DFT results

## As1 Sc3 Te1 (Pnma)
PBEsol, with faces that a learned potential relaxed and DFT didn't results
formation energy of a 5 nm nanoparticle from MLIP-relaxed slabs (no DFT relaxation): -0.948 eV atom⁻¹

## zinc metavanadate (ZnV$_2$O$_6$) (Ccce)
hybrid DFT (HSE06) results
theoretical direct band gap: 2.81 eV
measured: ZnV2O6 (C2/m): smallest direct gap 2.6 eV (powder, diffuse reflectance)

## YCoSn2 (P21/m)
DFT (r2SCAN) results
largest atomic magnetic moment: 1.13 Bohr magnetons
saturation magnetization: 0.00 T
magnitude of the spin polarisation of the Fermi-level density of states: 0.00 %
energy of the lowest non-ferromagnetic order relative to the ferromagnetic state: -59.7 meV per magnetic atom

## Ba3 F12 Y2 (P4/mbm)
PBEsol ΔSCF, scaled to measurement results
predicted lowest Ce³⁺ 4f → 5d excitation energy: 4.22 eV

## LaNi4Ru (Cmmm), (131) surface
DFT (r2SCAN) results
vacuum work function: 3.82 eV

## Au4 Mn5 Rh4 Sn1 (Cmmm)
DFT (r2SCAN) results
formation energy: -0.42 eV atom⁻¹

## B1 K2 Rb1 S5 Sn1 (Cm)
r2SCAN+rVV10 results
theoretical direct band gap: 2.80 eV

## Cs1 Li17 Nb18 O36 (P$\bar{3}$)
DFT-PBEsol results
elastic shear modulus: 88 GPa
E: 215 GPa

## La2Tm3Ru2 (P-1), (100) surface
DFT (r2SCAN) results
surface energy γ: 0.95 J/m²

## AlTa2O6 (P42/mnm), (110) surface
DFT (r2SCAN) results
surface energy γ: 0.91 J/m²

## K2 Sc9 Te10 (P$\bar{3}$m1)
r2SCAN+rVV10 results
net magnetic moment μ: 0.00 μ_B/atom

## spinel zinc thiochromite (Fd$\bar{3}$m)
DFT (r2SCAN) results
theoretical energy band gap: 0.93 eV

## Ir2 Re1 (Cmcm)
DFT (r2SCAN) results
elastic shear modulus: 215 GPa
E: 546 GPa

## Ir8 Tl1 W1 (Cmcm)
DFT (r2SCAN) results
formation energy: -0.10 eV atom⁻¹

## In1 Li1 Se1 (R$\bar{3}$m)
r2SCAN+rVV10 results
net magnetic moment μ: 0.00 μ_B/atom

## Na1 S1 Se1 Ta1 (P6$_3$mc), (10$\bar{1}$2) facet
r2SCAN+rVV10 results
remark: may be polar
surface energy γ: 1.01 J/m²

## BaCaLuHO3 (Pnma)
DFT (r2SCAN) results
elastic shear modulus: 52 GPa
E: 130 GPa

## B5 Sc3 Tl1 (P$\bar{3}$m1)
DFT (r2SCAN) results
largest atomic magnetic moment: 0.13 Bohr magnetons
saturation magnetization: 0.05 T
magnitude of the spin polarisation of the Fermi-level density of states: 8 %

## La2 Rb1 Sb2 Te2 Th1 (R$\bar{3}$m)
r2SCAN+rVV10 results
crystal density: 6.21 g cm⁻³
E$_{hull}$ (compound itself excluded from the hull): 15 meV/atom
E$_{coh}$ per atom: 4.80 eV atom⁻¹
total density of states (TDOS) at E$_F$: 0.25 per eV per atom

## LaNi2Ir3 (P6/mmm), (21-32) surface, no spin
DFT-PBEsol results
vacuum work function: 4.30 eV

## Mo1 N2 Zn1 (P6$_3$/mmc)
the study of doping limits (r2SCAN, against HSE06's band edges) results
p-type doping limit above the VBM: -0.86 eV
n-type pinning energy below the CBM: 0.85 eV

## Ac3 Ge1 S2 (Immm)
DFT (r2SCAN) results
theoretical energy band gap: 0.00 eV

## zinc antimony nitride (Zn$_2$SbN$_3$) (C2/m), (001) facet
r2SCAN+rVV10 results
surface energy γ: 1.61 J/m²

## Br1 F1 Ga2 La5 Ni2 Pt1 Si3 (P3m1)
r2SCAN+rVV10 results
elastic shear modulus: 35 GPa
E: 90 GPa